{"compound": "KAg2PS4", "space_group": "I-42m", "method": "r²SCANh", "formation energy [eV per atom]": -0.63}
{"compound": "Ce15B8N25", "space_group": "R-3c, #167", "method": "BLYP", "lattice constant a [Å]": 14.450, "lattice parameter c [Å]": 21.220, "measured": "a = 14.5, c = 21.155 Å (diffraction)"}
{"compound": "hexagonal Ti5Si3", "method": "DFT-LDA", "C33 [GPa]": 293, "C44 [GPa]": 102, "C66 [GPa]": 91.5, "measured": "C33 268 GPa (hexagonal Ti5Si3, 298 K), C44 93 GPa (hexagonal Ti5Si3, 298 K), C66 89.3 GPa (single crystal, rectangular parallelepiped resonance)"}
{"compound": "CrCl2", "space_group": "Pnnm", "method": "r²SCAN+D4", "cell volume per atom [Å³/atom]": 22.4, "measured": "volume 23.00 Å³/atom (diffraction)"}
{"compound": "ilmenite NiTiO3", "space_group": "R-3", "method": "r²SCAN+D3", "remark": "the highest of several in any direction; with HSE06's ε∞", "zone-centre longitudinal optic mode frequency [1/cm]": 805}
{"compound": "Cs2W3O9(TeO3)", "space_group": "P63, #173", "method": "PBEsol, Reuss's bound, as under hydrostatic pressure", "bulk elastic modulus [GPa]": 44}
{"compound": "θ-CuAl2", "space_group": "I4/mcm", "method": "revTPSS", "cell volume per atom [Å³/atom]": 14.4, "measured": "volume 14.96 Å³/atom (diffraction)"}
{"compound": "monoclinic Li2ZrO3", "space_group": "C2/c", "system": "on the r2SCAN structure", "method": "diffusion Monte Carlo", "atomisation energy per atom [eV per atom]": 5.97}
{"compound": "Cs2MgSn3Se8 (cesium magnesium tin selenide)", "space_group": "P212121, #19", "method": "LAK", "lattice constant a [Å]": 8.070, "lattice parameter b [Å]": 13.104, "lattice parameter c [Å]": 18.923, "measured": "a = 7.905, b = 12.766, c = 18.474 Å (293 K, diffraction, on the paper's own axes)"}
{"compound": "Er3Al5O12", "space_group": "Ia-3d", "method": "optB88-vdW", "v_L [km/s]": 7.20, "shear sound velocity [km/s]": 4.15, "θ_D [K]": 620, "measured": "Debye temperature 630 K"}
{"compound": "livingstonite HgSb4S8", "method": "r²SCAN+rVV10", "ε(0)": 116.0, "measured": "static permittivity 105 (livingstonite, along c, 295 K, at 10 GHz)"}
{"compound": "OsSb2 (osmium antimonide)", "space_group": "Pnnm, #58", "method": "r²SCAN, corrected for spin-orbit coupling", "formation energy [eV per atom]": -0.05, "measured": "formation enthalpy -22.2 kJ/mol (powder, high-temperature direct synthesis calorimetry)"}